We ran DFT-r2SCAN on W2GaAlLu2O12 (space group P-3, #147) and found that its E_f is -2.77 eV per atom.
When GaAlAs2 (space group P3m1) (+1.5% biaxial strain in the (0001) plane) is calculated with DFT-HSE06, the calculated energy gap is 1.38 eV.
When Rb3NbSeTe3 (space group R3m) (-2.4% biaxial strain in the (0001) plane) is calculated with PBEsol+DMFT, the maximum dynamically screened moment of a d shell in the paramagnetic state is 0.000 μ_B and the largest instantaneous d-electron local moment is 1.696 μ_B.
We ran B3PW91 on Ga4PAsSb2 (space group Pmm2, #25) (+1.5% uniaxial strain along [010], other dimensions held) and found that its calculated energy gap is 0.97 eV.
We ran MACE-MPA-0 (machine-learned potential) on Co3Fe2Mn (space group P4/mmm, #123) (-1.2% biaxial strain in the (110) plane) and found that its mean atomic volume is 11.6 Å³ per atom.
When PbCdSnS3 (space group P3m1) is calculated with vdW-DF3-opt1, the ΘD (elastic) is 237.9 K.
We ran DFT-HSE06 on Lu3CuSb2Te2 (space group P-4m2, #115) and found that its electron effective mass is 0.95 m_e.
When Y3Rh2Ag (space group P4/mmm) (-1.5% biaxial strain in the (001) plane) is calculated with PET-OMAD-S (machine-learned potential) (remark: without LO-TO splitting), the top zone-centre optical mode is 184 cm^-1.
When N (space group C2221) (at 3 GPa) is calculated with HSE06+D3, the calculated energy gap is 8.87 eV. Experiment gives N2 (Pa-3) an optical gap of 8.5 eV (film, 6 K, VUV absorption).
We ran PET-OMat-S (machine-learned potential) on ZnPd4La (space group Cmmm, #65) and found that its bulk elastic modulus is 115 GPa.
We ran DFT-PBEsol on Pt10RhIr (space group C2/m, #12) (+3% biaxial strain in the (001) plane) and found that its density of states N(E) averaged over approximately EF ± 0.4 eV is 1.531 states/eV per atom and its mean biaxial stress (tension positive) is 7.361 GPa.
We ran DFT-PBEsol on AlIn2P2As (space group I-4m2, #119) (-1.6% biaxial strain in the (001) plane) and found that its strain energy is 3.834 meV atom⁻¹ and its mean biaxial stress (tension positive) is -1.581 GPa.
When OsSb4 (space group C2221, #20) is calculated with TPSS, the mean atomic volume is 25.8 Å³ per atom.
When GaAl3Ca2Te8 (space group Pm, #6) is calculated with DFT-r2SCAN, the hole conductivity effective mass (directional harmonic mean) is 0.478 m_e, the highest Gamma-point phonon wavenumber of the calculated cell is 356.8 cm^-1 and the mixing enthalpy with respect to Cccm CaAl2Te4 and Cccm CaGa2Te4 is 0.655 meV atom⁻¹.
When Sc2MgB6 (space group P6/mmm, #191) is calculated with DFT-PBEsol, the E_f is -0.64 eV per atom.
We ran optB88-vdW on Zn3Hg2S2Te3 (space group R3m, #160) (+3% shear strain between [1-100] and [11-20]) and found that its strain energy is 1.251 meV atom⁻¹ and its tangential stress is 0.494 GPa.